First-principles data

With SevenNet-0 (machine-learned potential), we obtain for a 2D form of CaMg2Cl6 a formation energy of -2.11 eV per atom.
With r²SCAN, we obtain for ordered InP0.5As0.5 (space group Pmn2_1) a transverse speed of sound in a polycrystal of 2.478 km/s and an elastic Debye temperature of 274.0 K.
Calculations on Ba2HfZrSe6 (space group P-3m1) with PET-MAD-S 1.6 (machine-learned potential) yield an elastic constant C11 of 74.16 GPa, an elastic constant C12 of 29.81 GPa, an elastic constant C13 of 12.95 GPa, an elastic constant C33 of 89.72 GPa and an elastic constant C44 of -13.76 GPa.
Calculations on 2H-SnS2 (ε_biax = -2.4% in the (0001) plane, all other strains zero) with PBE+D3(BJ) (remark: without LO-TO splitting) yield a highest zone-center phonon of 352 cm⁻¹. Experimentally, unstrained SnS2 (P-3m1) has a highest zone-centre phonon of 339 cm⁻¹ (single crystal, room-temperature far-infrared reflectivity).
Calculations on Mn3NiN (space group P-4m2) (-1.2% (001) biaxial strain) with PBEsol yield a magnetic moment of 0.00 μB per atom.
Calculations on CdCo3O4 (space group Pm) with PBE (remark: not the ground state) yield a magnetic moment of 1.13 μB per atom.
With r²SCAN+D3(BJ), we obtain for Mo3SnS8 (space group P-6m2) (-0.5% (0001) biaxial strain) an energy relative to the unstrained cell of 0.913 meV/atom and a mean in-plane stress, positive in tension of -1.390 GPa.
With PBE, we obtain for MnVAs2Br2 (space group Pm) (at 0.5 GPa) a largest spin moment on one atom of 2.872 μB.
With PET-MAD-S 1.6 (machine-learned potential), we obtain for HfZr4C2N3 (space group Cm) a shear modulus (Hill average) of 156.1 GPa and a Young's modulus (Hill average) of 376.6 GPa.
Calculations on Ru3Co2Ni (space group Cmmm) with PET-OMat-S (machine-learned potential) yield a bulk modulus of 234 GPa.
With PBEsol, we obtain for GeSi5C6 (space group P3m1) (remark: without LO-TO splitting) a highest zone-center phonon of 920 cm⁻¹.
With PET-OMAD-S (machine-learned potential), we obtain for ordered Sn0.2Si0.8C (space group R3m) a bulk modulus of 191 GPa.
With PBEsol, we obtain for MgLu2S4 (space group Fd-3m) (initial structure: I41/amd) a volume of 22.9 Å³ per atom. Experimentally, it has a volume of 23.44 Å³/atom (diffraction).
Calculations on Ag2Mg2CO (space group R3m) (-0.8% (0001) biaxial strain) with PBEsol yield a density of states within about 0.2 eV of the Fermi level of 0.263 states/eV per atom, an energy relative to the unstrained cell of 0.708 meV/atom and a mean in-plane stress, positive in tension of -0.975 GPa.
With PBE, we obtain for ordered Sn0.5Ge0.5Si2N4 (space group Pm) a bulk modulus of 192 GPa.
Calculations on La2MoN2O2 (space group P-6m2) (at 20 GPa) with revPBE (remark: doubtful) yield a magnetic moment of 0.16 μB per atom.
Calculations on a 2D form of ordered AlSe0.5S0.5 (under an in-plane biaxial strain of -2%) with r²SCAN yield a lowest optical phonon at the zone centre (negative if imaginary) of 76.16 cm⁻¹.
Calculations on PdNi2 (space group Immm) (collinear AFM, moments changing sign from one (010) plane to the next) with PBEsol (remark: doubtful: it includes the strain energy of another functional's geometry) yield an energy relative to the ferromagnetic start of 68.93 meV per Ni atom.
With r²SCAN, we obtain for YSn3 (space group Fm-3m) (fixed YCd3 cell) a lowest optical phonon at the zone centre (negative if imaginary) of 107.6 cm⁻¹.
Calculations on InGaAl2Sb4 (space group Cm) with PET-MAD-S 1.6 (machine-learned potential) yield a shear modulus (Hill average) of 24.80 GPa and a Young's modulus (Hill average) of 63.37 GPa.
With WC, we obtain for LuRu3B2 (space group P6/mmm) (-3% (0001) biaxial strain) a density of states within about 0.2 eV of the Fermi level of 0.600 states/eV per atom.
Calculations on CoCuAl (space group F-43m) (+1.5% biaxial strain in the (111) plane, other dimensions held) with PBEsol yield a density of states within about 0.2 eV of the Fermi level of 1.170 states/eV per atom, a mean Fermi velocity of 2.391 10⁵ m/s, a spin polarisation near the Fermi level of -50.72 % and a largest spin moment on one atom of 0.881 μB.
Calculations on ordered InSb0.25As0.75 (space group P-43m) with LDA yield a volume of 29.1 Å³ per atom.
With PBE, we obtain for Fe3Co2Pd (space group P4/mmm) a density of 8.824 g/cm³, a mean distance to the nearest neighbour of 2.492 Å, a lattice constant a of 2.764 Å, a lattice constant c of 9.650 Å and a mean distance from the Pd site to its 12 nearest neighbours of 2.715 Å.